| Formula | Space group | observed | Theory | V/N [Å^3/atom] |
|---|---|---|---|---|
| SiGe | Cmc21 | - | DFT-LDA | 20.6 |
| Ba₂ZrTiO₆ | P4/mmm, #123 | - | MACE-MPA-0 (machine-learned potential) | 14.2 |
| Sn2GeSi | P3m1 | - | r²SCAN | 28.0 |
| bcc indium | - | In (I4/mmm): volume 26.14 Å³/atom (diffraction) | SevenNet-0 (machine-learned potential) | 27.8 |
| MgCd₃Se₂Te₂ | P3m1, #156 | - | GGA-PBE | 32.2 |
| alpha-lithium gallate | - | LiGaO2 (Pna21): volume 10.75 Å³/atom (diffraction) | MACE-MPA-0 (machine-learned potential) | 9.1 |
| La₂Ni₂In | P4/mbm, #127 | - | PET-OMat-S (machine-learned potential) | 22.7 |
| In₄AlGa₃P₈ | P3m1, #156 | - | GFN1-xTB (tight binding) | 24.0 |